Calculations on Bi₂RuFeO₆ in C2/m (P = 1.5 GPa) with DFT (PBEsol) yield a mean atomic volume of 12.0 A^3/atom.
With vdW-DF-C09, we obtain for Mn₆IrPt in P-6m2 ((0001) plane strained biaxially by +0.5%) (remark: doubtful: it includes the strain energy of another functional's geometry) an E_strain of 5.547 meV/atom.
With DFT (PBE), we obtain for Ga₄PAs₂Sb in Cm a formation energy from the elements of -0.30 eV per atom.
Calculations on TaNb₅N₆ in R32 (P = 6 GPa) with DFT (PBE) yield a calculated energy band gap of 0.00 eV.
With DFT (PBE), we obtain for hexagonal diamond elemental silicon in P6₃/mmc (uniaxial ε_[1-100] = +2.4%, ε_⊥ = 0) a lowest zone-center optical phonon frequency (negative if imaginary) of 102.7 cm^-1.
With HSE06@PBE, we obtain for tetragonal rutile tin(IV) oxide (sheared by +3.38% between the [100] and [001] axes) a calculated energy band gap of 2.71 eV. Experimentally, unstrained SnO2 (rutile, P42/mnm) has a band gap of 3.5 eV.
With r2SCAN meta-GGA, we obtain for a sheet of AlCl3 (+2% biaxial strain in its plane) an E_strain of 4.760 meV/atom and a mean in-plane 2D stress (positive = tensile) of 1.120 N/m.
With DFT (PBE), we obtain for Ni₆SbTe₂ in I4mm a density of states within about 0.2 eV of the Fermi energy of 0.796 states/eV per atom.
With PET-OMat-S (machine-learned potential), we obtain for HfZrMo₄N₆ in P3m1 a formation energy from the elements of -0.74 eV per atom.
Calculations on Na₅Cl₄Br in I4/mmm with DFT (PBEsol) yield a G_VRH of 14.44 GPa, a Young's modulus (Voigt–Reuss–Hill average) of 36.24 GPa, a C11 of 42.84 GPa, a C12 of 20.02 GPa and a C13 of 10.91 GPa.
Calculations on Cd₃Hg₂S₃Se₂ in R3m ((0001)-plane biaxial strain: -1.5%, cell clamped out of plane) with DFT (PBE) yield a lowest zone-center optical phonon frequency (negative if imaginary) of 17.38 cm^-1.
With HSE06@PBE, we obtain for Ga₅AlN₆ in P3m1 ((0001) plane strained biaxially by -1.2%) a calculated minimum direct band gap of 3.542 eV.
Calculations on Mg₁₀LiPb in P-62m with PET-OMat-S (machine-learned potential) yield a formation energy from the elements of -0.02 eV per atom.
With HSE06 hybrid DFT, we obtain for copper antimony disulphide (CuSbS₂) in Pnma (under uniaxial strain of -0.5% in the [001] direction) a calculated energy band gap of 1.48 eV. Experimentally, CuSbS2 (Pnma) has an optical gap of 1.4 eV (taken as an indirect edge, at an unstated temperature, by diffuse reflectance, on a powder).
Calculations on WNbCo6 in P-6m2 with MACE-MPA-0 (machine-learned potential) yield a formation energy from the elements of -0.10 eV per atom.
With EAM (force field), we obtain for TiTaAg₂ in P4/mmm (remark: doubtful: it relaxed to a cell whose proportions differ from the given one's by over 8%) a mean atomic volume of 17.6 A^3/atom.